First-principles data

| formula | space group | case | experiment | functional | remark | result |
|---|---|---|---|---|---|---|
| TiNbNiAl5 intermetallic | P2, monoclinic | - | - | PET-OMat-S (machine-learned potential) | without LO-TO splitting | ω_max(Γ) 383 cm⁻¹ |
| Sc2Si4O11 | P-1, triclinic | uniaxial [100] strain of -1.6% | - | rev-vdW-DF2 | - | electron effective mass m* 1.25 m_e |
| zinc indium antimonide Zn2InSb2 | I4/mmm, tetragonal | - | - | r²SCAN+SOC | - | computed energy band gap 0.00 eV |
| Ti2TaSn intermetallic | P42/mmc, tetragonal | (001) plane strained biaxially by -2% | - | SevenNet-l3i5 (machine-learned potential) | - | atomic volume 17.9 Å^3/atom |
| EuLi2GeS4 | I-42m, tetragonal | - | - | PET-OMat-S (machine-learned potential) | - | atomic volume 20.8 Å^3/atom |
| Sr2Cu3GaSn4 intermetallic | P-4m2, tetragonal | - | - | PBEsol | doubtful | density of states N(E) averaged over approximately E_F ± 0.2 eV 0.361 states/eV per atom |
| TaMoNiAl intermetallic | F-43m, cubic | uniaxial [001] strain of +1.5% | - | SevenNet-0 (machine-learned potential) | - | E_strained − E_unstrained 0.484 meV per atom; uniaxial stress (tension positive) 0.673 GPa |
| WTa2SiC4 | P3m1, trigonal | (0001) plane strained biaxially by +2.25% | - | LDA | - | density of states N(E) averaged over approximately E_F ± 0.2 eV 0.518 states/eV per atom |
| C6HBr2N3O6 | C2, monoclinic | - | - | rVV10 | - | lowest ω_opt(Γ) (< 0 if imaginary) 48.47 cm⁻¹ |
| niobium molybdenum gallium germanide Nb3Mo3GaGe | R3, rhombohedral | - | - | r²SCAN+rVV10 | - | ΔH_f -0.30 eV atom⁻¹ |
| TiCrIrZn intermetallic | F-43m, cubic | - | - | PBEsol | without LO-TO splitting | ω_max(Γ) 271 cm⁻¹ |
| titanium vanadium nitride TiV2N | P4/nmm, tetragonal | keeping the ZrV2N lattice | - | r²SCAN+SOC | - | density of states N(E) averaged over approximately E_F ± 0.2 eV 0.819 states/eV per atom |
| L12 Sn3U | - | - | volume 24.38 Å³/atom (diffraction) | CHGNet 0.3.0 (machine-learned potential) | not the ground state | atomic volume 25.3 Å^3/atom |
| Y2CoCrO6 | R-3 | on the lattice of La2CoCrO6 | - | PBEsol | - | nearest-neighbor distance averaged over all atoms 2.009 Å; avg. NN distance at the Y site (9 neighbors) 2.556 Å |
| Co4Ni intermetallic | Immm, orthorhombic | (100) plane strained biaxially by -1% | - | PET-OMat-S (machine-learned potential) | - | E_strained − E_unstrained 2.534 meV per atom; average of the two in-plane principal stresses (tension taken as positive) -3.764 GPa |
| gadolinium gallium oxide GdGaO3 | Pm-3m, cubic | keeping the LaGaO3 lattice | - | r2SCAN | - | maximum spin magnetic moment on a single atom 6.756 μB; median optical excitation energy 7.953 eV |
| lanthanum oxide La4O3 | I4/mmm, tetragonal | - | - | PBEsol | - | density of states N(E) averaged over approximately E_F ± 0.2 eV 0.680 states/eV per atom |
| silver palladium mercury chloride Ag2PdHg2Cl8 | C2/m, monoclinic | - | - | LDA | - | computed energy band gap 0.74 eV |
| gallium aluminum phosphide GaAl5P6 | P31m, trigonal | uniaxial [11-20] strain of -0.5% | - | PBEsol | - | unit cell dimension a 6.681 Å; unit cell dimension c 6.343 Å; density ρ 2.654 g/cm^3; nearest-neighbor distance averaged over all atoms 2.359 Å; shortest Ga–X distance (X in the first shell) 2.355 Å; maximum first-shell Ga–neighbour separation r_max 2.365 Å |
| La3Al2In4 | C2/m | - | - | r2SCAN | - | density of states N(E) averaged over approximately E_F ± 0.2 eV 0.458 states/eV per atom; Hill-averaged shear modulus G_H 34.64 GPa; E_Hill 86.25 GPa; Voigt-Reuss-Hill Poisson ratio ν_VRH 0.245; longitudinal wave velocity of the polycrystalline aggregate 4.019 km s⁻¹; transverse acoustic velocity v_T in polycrystalline form 2.335 km s⁻¹ |
| SrPd2Si2 | P4/nmm | +3.38% shear strain between [001] and [110] | - | r2SCAN | - | density of states N(E) averaged over approximately E_F ± 0.2 eV 0.428 states/eV per atom; E_strained − E_unstrained 3.780 meV per atom; shear component of the stress tensor 1.941 GPa |
| chromium platinum gold phosphide CrPt4AuP | P4/mmm, tetragonal | - | - | PBEsol+DMFT | - | largest long-lived d-shell local moment in the paramagnetic state 4.154 μB; maximum short-time (τ = 0) d-shell moment 4.268 μB |
| K2CdSiTe4 | Fmm2 | +2.25% biaxial strain in the (010) plane | - | r2SCAN | - | computed energy band gap 0.97 eV |
| magnesium vanadium oxide MgV2O4 | Cmcm, orthorhombic | (010)-layered antiferromagnetic order | - | HSE12s | - | magnetic moment per atom 0.00 μB per atom |